rock salt ScSb (Fm3̄m, No. 225) was studied in GGA-PBE, where its enthalpy of formation equals -0.95 eV atom⁻¹. In experiments on it, the formation enthalpy is -1.161 eV/atom (298 K, direct synthesis calorimetry).

Within DFT-LDA, D019 Mg₃Sn(0001) surface (5.2 Å film) is found to have a vacuum work function of 3.58 eV.

Within GGA-PBE, the (110) surface of Re2AlB2 (Cmmm) (8.8 Å film) is found to have a DOS near E_F (about ±0.2 eV) of 0.559 states/eV per atom.

Within revPBE+D3(BJ), a two-dimensional structure of MgSbS₃ is found to have an E_vac − E_VBM of 6.63 eV.

Zn₆SeTe₅(100) surface (C2, No. 5) (6.4 Å film) was studied in r2SCAN meta-GGA, where its conduction band minimum below the vacuum level equals 3.64 eV.

rock salt CaSe was studied in HSE06@PBE, where its calculated energy gap equals 3.20 eV. When it is measured, the band gap is 3.85 eV (NaCl type, single crystal, 2 K, indirect, X conduction band to Gamma valence band).

Li substituting for Zn in rock-salt ZnO (Fm-3m) (1 in 16) was studied in LAK (remark: doubtful: it includes the strain energy of another functional's geometry), where its energy of substitution equals 0.10 eV.

Within r2SCAN meta-GGA, Ti₂PtPdSi₂(100) surface (Pmn2₁, No. 31) (7.6 Å film) is found to have a surface energy γ of 2.37 J m⁻².

ThOSe(100) surface (P4/nmm, No. 129) (10.0 Å film) was studied in GGA-PBEsol, where its E_vac − E_VBM equals 4.24 eV.

Within r2SCAN meta-GGA, a Si dopant on an Al site (Si_Al) in AuAlAsBr (Cc, No. 9) (1 in 8) is found to have a total spin moment m_s of the cell of 1 μB and a maximum local spin moment of 0.209 μB.

A (11-20) film of GeTe (about 8 Å thick, with Cd for the outermost Ge) was studied in HSE06 hybrid DFT, where its conduction band minimum below the vacuum level equals 4.19 eV.

A neutral Ge-site vacancy (V_Ge) in B20 CoGe (P2₁3, No. 198) (32-atom cell, Co-rich) was studied in PET-OMat-S (machine-learned potential), where its E_form equals 0.99 eV.